Calculated properties

Compound & Space group & System & Functional & Remark & Result & expt. \\
\hline
C3 Mo1 Ta1 Ti1 & C2/m, no. 12 & (0 1 0) surface, 13.9 Å thick layer & DFT (r2SCAN) & - & density of states within about 0.2 eV of the Fermi energy 0.477 states/eV per atom & - \\
Ti2IrAl3 & P63/mmc & Ru substituting for Ir, 1 in 6 & hybrid DFT (HSE06) & - & density of states within about 0.4 eV of the Fermi energy 0.423 states/eV per atom; spin polarization around the Fermi energy 25.53 %; net spin magnetic moment per cell 14.37 μ_B; maximum local spin moment 1.102 μ_B & - \\
Hf2N & P-3m1 & (10-10) surface, 8.3 Å film & DFT-PBEsol & - & E$_{surf}$ 2.8 J/m^2 & - \\
Co4 Ni3 & P6$_3$/m, no. 176 & (0001) surface, 9.9 Å thick layer & DFT-PBEsol & - & workfunction 5.2 eV & - \\
In1 Mg1 N2 Ti4 & P$\bar{6}$m2, no. 187 & (11$\bar{2}$0) surface, 4.6 Å thick layer & DFT (r2SCAN) & - & ⟨d$_{NN}$⟩ 2.221 Å; film thickness measured between the outermost atomic centers 3.308 Å; minimum nearest-neighbour distance 1.919 Å & - \\
theta-aluminum oxide & - & (1 0 0) surface, 5.7 Å thick layer & HSE06@PBE & - & electron affinity (EA) 2.2 eV & Al2O3 (phase not stated): electron affinity = 1.92 eV \\
Pb4 S5 Sn1 & C2/m, no. 12 & point defect $\mathrm{As_{S}}$ (next to 5 Pb and 1 Sn), 1 of 15 replaced & hybrid DFT (HSE06) & doubtful & theoretical max. energy gap near E$_F$ 0.286 eV & undoped Pb0.8Sn0.2S (alloy, Pnma): band gap = 1.22 eV (295 K, diffuse reflectance) \\
Ag1 Au1 Ni2 Pb4 & P2/m, no. 10 & - & DFT (r2SCAN) & - & lattice parameter along the a axis 5.416 Å; b lattice parameter 4.315 Å; unit cell dimension c 7.442 Å; density ρ 11.95 g/cm^3; ⟨d$_{NN}$⟩ 2.721 Å; average distance from Ag to its 8 nearest neighbors 2.876 Å & - \\
Mg3 Rh4 V1 & P4/mmm, no. 123 & point defect $\mathrm{v_{Mg}}$ (q = 0) (8-fold site), periodic cell with 32 atoms & DFT (r2SCAN) & - & average displacement of first-nearest-neighbor atoms away from the defect site -0.118 Å; largest displacement of a host atom 0.118 Å & - \\
Ti2VGe2 & P4/mbm & - & DFT-PBEsol & - & density of states within about 0.2 eV of the Fermi energy 0.573 states/eV per atom & - \\
YClBr2 & C2/m & - & LAK & - & theoretical electronic band gap 4.4 eV & - \\
Ag1 As1 Ba1 Te3 & P2$_1$/m, no. 11 & (1 1 0) surface, 3.9 Å thick layer & TM & - & theoretical direct band gap 1.273 eV & - \\
LaTaN2O & Fmm2 & P substituting for N (6-fold site), 1 in 16 & PET-OMAD-S (machine-learned potential) & - & energy of substitution 1.5 eV & - \\
Al7 Ta6 & - & (10$\bar{1}$1) surface slab, around 13 angstroms thick, outermost aluminum swapped out for germanium & DFT-PBEsol & - & theoretical electronic band gap 0.0 eV & - \\
Ge1 Si1 Sr1 Zn2 & I4mm, no. 107 & point defect $\mathrm{V_{Sr}}$ (q = 0), 25 atoms per supercell, pure elements as reference & DFT-PBEsol & - & formation enthalpy 2.8 eV & - \\
As2 Hf1 Ni7 & I4/mmm, no. 139 & (1 0 0) surface, 7.4 Å thick layer & PET-OMAD-S (machine-learned potential) & - & E$_{surf}$ 1.6 J/m^2 & - \\
WMo2Ge6 & Immm & (010) surface, 16.4 Å film & DFT (r2SCAN) & - & E$_{surf}$ 1.6 J/m^2 & - \\
BeHg3S4 & P-43m & - & DFT-PBEsol & - & 50th-percentile optical transition energy 3.900 eV & - \\
bismuth oxyselenide (Bi$_2$O$_2$Se) & I4/mmm, no. 139 & point defect $\mathrm{Co_{Bi}}$, 1 of 10 replaced & DFT-PBEsol & - & net spin magnetic moment per cell 2 μ_B; maximum local spin moment 1.443 μ_B & - \\
BiSb3S3Te3 & Pm & sheet, 1 layer & revTPSS & doubtful & electron affinity (EA) 4.3 eV & - \\
F6 Mo1 Na1 Tl2 & Fm$\bar{3}$m, no. 225 & point defect $\mathrm{Sn_{Tl}}$, 1 of 8 replaced & DFT-PBEsol & - & lattice parameter along the a axis 8.607 Å; atomic volume change ΔΩ/Ω$_0$ 0.784 % & - \\
Al1 Co1 Cu1 Ni1 & F$\bar{4}$3m, no. 216 & point defect $\mathrm{Sn_{Al}}$, 1 of 8 replaced & PBEsol+DMFT & - & largest long-lived d-shell local moment in the paramagnetic state 0.334 μ_B; largest instantaneous d-shell moment m$_{inst}$ 1.404 μ_B & - \\
Au5 Ca4 Si3 & Cm, no. 8 & point defect $\mathrm{V_{Si}}$ (q = 0) (site 1 of 3), 36 atoms per supercell, pure elements as reference & PET-OMAD-S (machine-learned potential) & - & formation enthalpy 1.5 eV & - \\
Pt1 Rh2 Y5 & Fmmm, no. 69 & point defect $\mathrm{Y_{i}}$ (q = 0), periodic cell with 32 atoms & rev-vdW-DF2 & - & density of states within about 0.4 eV of the Fermi energy 0.830 states/eV per atom & - \\
MgZrN2 & - & (001) film, about 11 Å thick ({11-20} on the underlying hexagonal axes), with Cu for the outermost Mg & DFT-PBEsol & - & density of states within about 0.2 eV of the Fermi energy 0.059 states/eV per atom & - \\
Au1 Ba2 N1 & R$\bar{3}$m, no. 166 & point defect $\mathrm{Ge_{N}}$, 1 of 13 replaced & r2SCAN+D3(BJ) & - & net spin magnetic moment per cell 1 μ_B; maximum local spin moment 0.456 μ_B & - \\
Al4 Co3 Ru5 Ta4 & P$\bar{4}$3m, no. 215 & - & DFT (r2SCAN) & - & formation energy per atom -0.7 eV atom⁻¹ & - \\
AuSnSb & Pbca & (001) surface, 19.7 Å film & DFT-PBEsol & - & density of states within about 0.2 eV of the Fermi energy 0.373 states/eV per atom & - \\
Pt2 S1 Se5 Ta1 & Cm, no. 8 & - & r2SCAN+D3(BJ) & - & mean interlayer distance 5.947 Å & - \\
C3 Hf1 Ta3 & R3m, no. 160 & - & BLYP & - & density of states within about 0.4 eV of the Fermi energy 0.416 states/eV per atom & - \\
Al1 Co1 Cu6 & P4/mmm, no. 123 & point defect $\mathrm{V_{Al}}$ (q = 0), 32 atoms per supercell, pure elements as reference & PET-OMat-S (machine-learned potential) & - & formation enthalpy 1.8 eV & - \\
Ca1 In4 Mg6 & P$\bar{6}$m2, no. 187 & point defect $\mathrm{V_{Mg}}$ (q = 0) (11-fold site), 33 atoms per supercell, pure elements as reference & DFT (LDA) & doubtful: it includes the strain energy of another functional's geometry & formation enthalpy 1.0 eV & - \\